According to N12, Sn2Zn2As3P (C2, no. 5) (remark: doubtful: the gap is so narrow that the bands may be inverted) has a me* of 0.02 mₑ.

At the DD-RSH-CAM level, Cs3Rb2AuSbP (R3m) shows a computed band-gap energy of 1.69 eV.

According to DFT-LDA, C7H8N4Te (P21, no. 4) has a computed band-gap energy of 1.44 eV.

According to PET-MAD-S 1.6 (machine-learned potential), MgY3Sn2 (P4/mmm) (remark: doubtful: the cell is unstable against strain in DFT) has a C11 of 45.55 GPa, a C12 of 81.47 GPa, a C13 of 45.78 GPa, a C33 of 74.42 GPa and a C44 of 22.52 GPa.

Experiment gives unstrained Cu2ZnSnSe4 (kesterite, I-4) a band gap of 1.05 eV (direct, at zone centre, diffuse reflectance and transmission). At the HSE06 hybrid DFT level, kesterite-type copper zinc tin selenide (+3% [100]/[001] shear strain) shows a computed band-gap energy of 0.74 eV.

According to HSE06 hybrid DFT, KHI2 (R-3m) has a K0 of 7 GPa.

According to PBEsol+DMFT, Pt2MoS4Se2 (P-6m2) has a maximum PM-phase persistent d-shell moment of 0.037 Bohr magnetons, a maximum equal-time d-shell moment of 1.768 Bohr magnetons and a mass enhancement m*/m of 1.004.

According to MACE-MPA-0 (machine-learned potential), Pb2CSn (Ama2, no. 40) has an E_f of 0.73 eV/atom.

At the DFT-LDA level, Ga4Au3AgO8 (R-3m, no. 166) (at the lattice parameters of AgAu3In4O8) shows a computed band-gap energy of 0.00 eV.

At the PET-MAD-S 1.6 (machine-learned potential) level, Pb2SrBaSe4 (P2/m, no. 10) shows a G_Hill of 26.87 GPa, a Young's modulus (Voigt–Reuss–Hill average) of 67.30 GPa, a Hill-averaged Poisson ratio of 0.252, a longitudinal sound velocity vl (polycrystalline) of 3.596 km s⁻¹, a polycrystalline transverse sound velocity of 2.070 km s⁻¹ and a ΘD (elastic) of 216.4 K.

As measured, Ta2O5 (Pmmm) has a volume of 12.73 Å³/atom (diffraction). At the r2SCAN meta-GGA level, ditantalum pentoxide (Ta2O5) (Cmmm, no. 65) shows an average volume per atom of 13.8 A^3/atom.

According to HSE06 hybrid DFT, IrTa2O6 (P-3m1, no. 164) has a density of states N(E) averaged over approximately EF ± 0.2 eV of 0.261 states/eV per atom, a G_Hill of 114.6 GPa, a Young's modulus (Voigt–Reuss–Hill average) of 303.3 GPa, a C11 of 466.3 GPa, a C12 of 206.7 GPa and a C13 of 208.6 GPa.

At the AM05 level, Al2Mg3Co6Si (Immm, no. 71) shows a computed band-gap energy of 0.00 eV.

According to DFT-LDA, Au3ZnMn2 (Cmmm, no. 65) has a density of states N(E) averaged over approximately EF ± 0.4 eV of 0.560 states/eV per atom and a highest spin magnetic moment among all atomic sites of 3.831 Bohr magnetons.

According to HSE06 hybrid DFT, CoTiF6 (Fm-3m) (on the lattice of MnTiF6) has a highest spin magnetic moment among all atomic sites of 2.808 Bohr magnetons.

According to vdW-DF3-opt1, NiHfC2 (P4/nmm, no. 129) has a density of states N(E) averaged over approximately EF ± 0.2 eV of 0.271 states/eV per atom.

At the SevenNet-0 (machine-learned potential) level, BaPbSc4O8 (F-43m) shows an E_f of -3.02 eV/atom.

According to DFT (PBEsol), Mo3W4 (R-3m, no. 166) ((0001) biaxial strain, ε = -1.2%) has an average volume per atom of 15.3 A^3/atom.

At the rev-vdW-DF2 level, Ge2HfSe2Te2 (C2/m, no. 12) shows a mean bond length between the Hf site and its 6 nearest neighbours of 2.803 angstrom.

At the PBEsol+D3 level, Sr2P2O5 (Immm, no. 71) (remark: doubtful: it includes the strain energy of another functional's geometry) shows an E_f of -1.97 eV/atom.

At the rev-vdW-DF2 level, HfZr3O8 (Pmm2, no. 25) (+3% [100]/[010] shear strain) shows a computed Eg (direct) of 4.078 eV.

At the DFT (PBEsol) level, SnBa3O5 (P-43m, no. 215) (at the lattice parameters of Ba3GeO5) shows a computed Eg (direct) of 1.289 eV.

According to r2SCAN meta-GGA, Ni6GaZr (P4/mmm, no. 123) has an average volume per atom of 11.9 A^3/atom.

According to DD-r2SCANH, Sr8Te3SeH8 (C2/m) has a computed Eg (direct) of 3.063 eV.

According to r2SCAN+D3(BJ), C8H7NO2 (P21, no. 4) has an E_f of -0.27 eV/atom.

According to HSE06 hybrid DFT, CoHf4Zr (P4/mmm, no. 123) has a computed band-gap energy of 0.00 eV.

At the SevenNet-l3i5 (machine-learned potential) level, CuCe2O4 (I4/mmm, no. 139) shows a G_Hill of 42.25 GPa, a Young's modulus (Voigt–Reuss–Hill average) of 114.0 GPa, a C11 of 229.9 GPa, a C12 of 138.7 GPa, a C13 of 54.24 GPa and a C33 of 200.0 GPa.

At the HLE17 level, Fe3Mo (Cmcm, no. 63) (remark: doubtful) shows a magnetic moment of 1.69 μB per atom.

At the r2SCAN meta-GGA level, Ca3BaS4 (Cmmm, no. 65) shows a K0 of 56 GPa.

In the lab, unstrained BaBiO3 (C2/m) shows a volume of 16.51 Å³/atom (diffraction). According to r2SCAN meta-GGA, monoclinic BaBiO3 (C2/m) (+3% biaxial strain in the (001) plane) has an average volume per atom of 17.2 A^3/atom.

According to DFT-LDA, MgZr2Mo (P4/mmm) (+2.25% uniaxial strain along [001]) has a computed band-gap energy of 0.00 eV.

At the MACE-MPA-0 (machine-learned potential) level, Zr5Se4 (I4/m, no. 87) shows a G_Hill of 40.46 GPa, a Young's modulus (Voigt–Reuss–Hill average) of 104.8 GPa, a C11 of 127.9 GPa, a C12 of 62.49 GPa, a C13 of 57.53 GPa and a C33 of 156.5 GPa.